Computed values

## KNbF6 in Fm-3m
r2SCAN meta-GGA results
magnetic moment: 0.0 μB/atom

## intermetallic Cs3LiSn4 in P-4m2
r2SCAN meta-GGA results
magnetic moment: 0.0 μB/atom

## ytterbium indium tantalum oxide Yb2InTaO6 in P2_1/c
r2SCAN meta-GGA results
density: 9.78 g/cm³
energy above competing phases: 99 meV/atom
cohesive energy: 6.09 eV/atom

## MnNbO4 in I41md
r²SCAN+rVV10 results
magnetic moment: 0.7 μB/atom

## Cs3SbS2F4 in P1
r²SCAN+rVV10 results
formation energy: -2.2 eV/atom

## lanthanum protactinium oxide La2Pa4O13 in C2/m
r2SCAN meta-GGA results
theoretical band gap: 2.0 eV

## thallium europium chloride TlEuCl3 in R-3c
r²SCAN+rVV10 results
magnetic moment: 1.4 μB/atom

## potassium copper fluoride K2CuF6 in I4/mmm
r2SCAN meta-GGA results
formation energy: -2.2 eV/atom

## Li2PbSiS4 in I-42m
DD-r²SCANH with spin-orbit coupling results
excess of the least direct gap over the band gap by DD-r2SCANH: 0.07 eV

## lanthanum platinum boride LaPtB in P2_13
r2SCAN meta-GGA results
magnetic moment: 0.0 μB/atom

## scandium rhodium boride ScRh3B in Pm-3m, compare: mixture
PBEsol against the same mixture results
energy in PBEsol above the mixture of its competing phases: -22 meV per atom

## cesium nickel iodide CsNiI3 in P6_3/mmc
DFT (PBE) results
volume: 39 Å³/atom
measured: volume = 36.41 Å³/atom (100 K, diffraction)